- wurtzite MgTe (P63mc), on the r2SCAN+rVV10 structure: PBE0 computed energy band gap 4.0 eV; vs experimental value: band gap = 3.49 eV (β, wurtzite, direct)
- strontianite (strontium carbonate) (Pnma): DFT (PBEsol) computed energy band gap 4.4 eV
- CaMg$_{2}$Bi$_{2}$ (P$\bar{3}$m1), on the r2SCAN+rVV10 structure: G0W0@r²SCAN, plus r²SCAN's shift by spin-orbit coupling computed energy band gap 0.9 eV
- Cs3Nb2AsSe11 (Cc): rev-vdW-DF2 computed energy band gap 1.1 eV
- KSb5S8 (Pc), on the r2SCAN+rVV10 structure: r²SCAN with spin-orbit coupling computed energy band gap 1.7 eV; vs experimental value: optical gap = 1.82 eV (crystalline)
- B1 rubidium fluoride, on the r2SCAN structure: r²SCAN0 computed energy band gap 8.8 eV; vs experimental value: band gap = 10.5 eV (rocksalt, 80 K, direct, Γ15(3/2)-Γ1 interband threshold, optical absorption)
- RbCuZrS$_{3}$ (Cmcm), on the r2SCAN structure: CAM-B3LYP computed energy band gap 4.2 eV; vs experimental value: band gap = 1.44 eV (diffuse reflectance)
- SrBi2Nb2O9 (Cmc21), on the r2SCAN structure: r²SCANh computed energy band gap 3.5 eV; vs experimental value: band gap = 3.43 eV (orthorhombic)
- orthoferrite SmFeO$_{3}$: r²SCANh (remark: 4f levels left out) computed energy band gap 3.1 eV; vs experimental value: optical gap = 2.06 eV
- karrooite (MgTi2O5) (Cmcm): PBE0 computed energy band gap 5.3 eV; vs experimental value: band gap = 3.4 eV (pseudobrookite)
- ErBiW$_{2}$O$_{9}$ (Pnma): DFT (PBE) (remark: 4f levels left out) computed energy band gap 2.9 eV
- CdMoTeO6 (P-421m): r²SCAN+D4 computed energy band gap 3.5 eV; vs experimental value: band gap = 3.59 eV (tetragonal)